Calculated properties

Q: What does MACE-MPA-0 (machine-learned potential) give for MnFeCo$_3$Pd$_3$ [P4mm]?
A: The C$_{44}$ is 96.46 GPa, the ν$_H$ is 0.318, the speed of sound (longitudinal, polycrystalline) is 5.097 km/s, the v$_t$ (polycrystal) is 2.634 km/s and the Debye temperature (elastic) is 370.6 K.

Task: estimate the mBEEF result for NiFe [Pm-3m].
Answer: net magnetic moment μ 1.9 Bohr magnetons per atom
As measured, Fe0.5Ni0.5 (alloy, Fm-3m) has a saturation moment per atom of 1.65 μB (magnetisation).